wurtzite InP (No. 186), -1.6% biaxial strain in the (10-10) plane | RS-DDH | calculated E_g (direct): 1.316 eV; vs expt.: InP (P63mc): band gap = 1.42 eV (nanostructure, 300 K, photoluminescence)
Fe2 Y1 (No. 227) | r2SCAN (remark: doubtful) | volume: 16.5 Å3/atom
spinel Zr3N4 | PET-OMat-S (machine-learned potential) | E − E(I-43d): -26.10 meV/atom
FeCo (Pnma), on the lattice of TiCo | optB88-vdW | magnetic moment per atom: 2.18 Bohr magnetons per atom; vs expt.: unstrained Fe0.5Co0.5 (Pm-3m): saturation moment per atom = 2.42 μB (magnetization)
C1 N2 O1 Se2 (No. 19) | LDA | calculated band-gap energy: 1.10 eV
SnGeSi4N8 (Pm), -1% uniaxial strain along [100] | r2SCAN | CBM effective mass: 0.44 m_0
Pd6NiBi (P4/mmm), +2% uniaxial strain along [001], other dimensions held | LDA | DOS near E_F (about ±0.2 eV): 1.478 states/eV per atom | spin polarisation near the Fermi level: -38.38 % | largest local magnetic moment (spin contribution): 0.621 μ_B | magnetocrystalline anisotropy energy (MAE, easy axis positive): -0.042 meV/atom | MAE per unit volume (positive for easy-axis anisotropy): -0.451 MJ/m³ | orbital magnetic moment of the most magnetic element: 0.081 μ_B
Cr1 Ir2 Te4 (No. 12) | PET-OMat-S (machine-learned potential) | frequency of the lowest Γ-point optical mode (negative values denote imaginary frequencies): 68.01 cm⁻¹
Au3 Ca2 Ga2 Pd1 (No. 156) | PBEsol | frequency of the lowest Γ-point optical mode (negative values denote imaginary frequencies): 55.42 cm⁻¹
Cr1 N5 Zr4 (No. 166) | LDA | DOS near E_F (about ±0.2 eV): 0.325 states/eV per atom | spin polarisation near the Fermi level: -14.97 % | largest local magnetic moment (spin contribution): 1.805 μ_B
La1 Ru2 Zr2 (No. 139) | LDA (VWN) | calculated band-gap energy: 0.00 eV
Br6 Co1 Pt1 (No. 12), spins alternating (110) planes | B1WC | magnetic moment per atom: 0.00 Bohr magnetons per atom
Hg1 S1 Se1 Zn1 (No. 160), -1.5% biaxial strain in the (0001) plane | Stillinger-Weber (force field) | frequency of the lowest Γ-point optical mode (negative values denote imaginary frequencies): 74.76 cm⁻¹
In1 Pd1 (No. 221) | r2SCAN | volume: 17.5 Å3/atom
KFeF6 (R-3) | r2SCAN | formation energy: -2.34 eV/atom
Cs2Ca2PAs (P4mm) | PBEsol | calculated band-gap energy: 1.57 eV
ZrIn6 (Fm-3m) | r2SCAN | volume: 25.2 Å3/atom
La1 Ni1 O3 (No. 127) | PBEsol (remark: doubtful) | volume: 10.9 Å3/atom; vs expt.: La1 Ni1 O3 (R-3c): volume = 11.25 Å³/atom (diffraction)
C8H32B6CrO2 (No. 14), at 6 GPa | TASK (remark: not the ground state; doubtful: the run may have ended in a false, metastable or unconverged electronic or spin state) | calculated band-gap energy: 1.63 eV
Fe1 Ga4 Sc2 Sn2 (No. 139) | r2SCAN | formation energy: -0.39 eV/atom
F1 H1 Mg1 (No. 31) | PBEsol | volume: 10.6 Å3/atom
Au1 Cs1 Se2 Zn1 (No. 67) | AM05 (remark: doubtful: it includes the strain energy of another functional's geometry) | formation energy: -0.71 eV/atom
Mg3RuPd2Ge3 (P-62m) | r2SCAN | density: 6.948 g/cm^3 | average nearest-neighbor distance ⟨d_NN⟩: 2.639 Å | a-axis lattice constant: 7.217 Å | c-axis length: 3.204 Å | average of the 4 shortest interatomic distances from the Ge site: 2.596 Å
LaAuSe (P4/nmm) | MS0 (remark: doubtful: it includes the strain energy of another functional's geometry) | formation energy: -1.19 eV/atom